Simulation summary

When a neutral O interstitial in SrGeN2 in P21/c (32-atom cell) is calculated with DD-r²SCANH, the theoretical largest eigenvalue gap in the neighborhood of the Fermi level is 4.484 eV and the theoretical occupied-unoccupied gap is 4.484 eV.

When a neutral In-on-Cu antisite in CuInCl<sub>4</sub> in I-4 (30-atom host supercell) is calculated with DFT-HSE06, the theoretical largest eigenvalue gap in the neighborhood of the Fermi level is 2.882 eV and the theoretical occupied-unoccupied gap is 2.882 eV.

When Sr incorporated on the Ba sublattice (10-fold site) in BaBS<sub>3</sub> in P1 (1 out of 6) is calculated with RS-DDH, the theoretical largest eigenvalue gap in the neighborhood of the Fermi level is 3.260 eV and the theoretical occupied-unoccupied gap is 3.260 eV.

When SnGe<sub>5</sub>Si<sub>8</sub> in Cm is calculated with GFN1-xTB (tight binding), the theoretical largest eigenvalue gap in the neighborhood of the Fermi level is 0.325 eV and the theoretical occupied-unoccupied gap is 0.325 eV.

When ordered Mg<sub>0.4</sub>Cd<sub>0.6</sub>Se in Cm is calculated with DFT-HSE06, the theoretical largest eigenvalue gap in the neighborhood of the Fermi level is 2.203 eV and the theoretical occupied-unoccupied gap is 2.203 eV.

When K substituting for Ba in Ba2NbIrO6 in Fm-3m (1 in 8) is calculated with DFT (LDA), the theoretical largest eigenvalue gap in the neighborhood of the Fermi level is 1.125 eV and the theoretical occupied-unoccupied gap is 0.000 eV.

We ran DFT-HSE06 on Bi incorporated on the Sn sublattice (site 2 of 3) in Sn<sub>3</sub>PtS<sub>3</sub>Se<sub>5</sub> in P3m1 (1 out of 9) and found that its theoretical largest eigenvalue gap in the neighborhood of the Fermi level is 0.655 eV and its theoretical occupied-unoccupied gap is 0.000 eV.

When a neutral Co vacancy in K5CoSeO2 in P4/mmm (36-atom cell) is calculated with r²SCAN50 (remark: doubtful), the theoretical largest eigenvalue gap in the neighborhood of the Fermi level is 2.747 eV.

When wakefieldite (yttrium orthovanadate) is calculated with r²SCAN+rVV10, the theoretical largest eigenvalue gap in the neighborhood of the Fermi level is 3.334 eV and the theoretical occupied-unoccupied gap is 3.334 eV. In the lab, it shows a band gap of 3.8 eV (zircon, single crystal, optical absorption and reflectance).

When P incorporated on the N sublattice in tantalum mononitride in I4<sub>1</sub>md (1 out of 18) is calculated with DFT-PBEsol, the theoretical largest eigenvalue gap in the neighborhood of the Fermi level is 0.295 eV and the theoretical occupied-unoccupied gap is 0.295 eV. As measured, undoped TaN (ε, hexagonal, P-62m) has a band gap of 0 eV (a metal, no gap).

We ran DFT-HSE06 on V_Br[0] (site 1 of 2) in Cs2AsBr5 in I4mm, no. 107 (32 atoms/cell) and found that its theoretical largest eigenvalue gap in the neighborhood of the Fermi level is 2.278 eV, its theoretical occupied-unoccupied gap is 2.278 eV, its total spin moment per cell is 1 Bohr magnetons and its maximum spin magnetic moment on a single atom is 0.557 Bohr magnetons.

We ran DFT (LDA) on Sr substituting for Hf in cotunnite HfO2 in Pnma (1 in 16) and found that its theoretical largest eigenvalue gap in the neighborhood of the Fermi level is 3.277 eV and its theoretical occupied-unoccupied gap is 0.000 eV. When HfO2 (phase not stated) is measured, the band gap is 5.6 eV (approximate, gate dielectric).

When O incorporated on the S sublattice (next to 1 Ag, 2 Sc and 1 Zr) in ScAgZrS<sub>4</sub> in Imma (1 out of 16) is calculated with r²SCAN+rVV10, the theoretical largest eigenvalue gap in the neighborhood of the Fermi level is 0.826 eV and the theoretical occupied-unoccupied gap is 0.826 eV.

When a neutral N vacancy (next to 3 Ge and 1 Si) in ZrGe4SiN8 in R3m (28-atom cell) is calculated with DD-r²SCANH (remark: doubtful), the theoretical largest eigenvalue gap in the neighborhood of the Fermi level is 0.577 eV and the total spin moment per cell is 1 Bohr magnetons.

We ran DD-r²SCANH on H incorporated on the O sublattice (site 2 of 3) in strontium stannate in P2<sub>1</sub>/m (1 out of 18) (remark: doubtful) and found that its theoretical largest eigenvalue gap in the neighborhood of the Fermi level is 2.759 eV. As measured, undoped SrSnO3 (Pnma) has a band gap of 4.1 eV.

When Te substituting for Se (next to 4 Mg) in Mg4PbSe5 in Imm2 (2.86% Te) is calculated with DFT-HSE06, the theoretical largest eigenvalue gap in the neighborhood of the Fermi level is 2.209 eV and the theoretical occupied-unoccupied gap is 2.209 eV.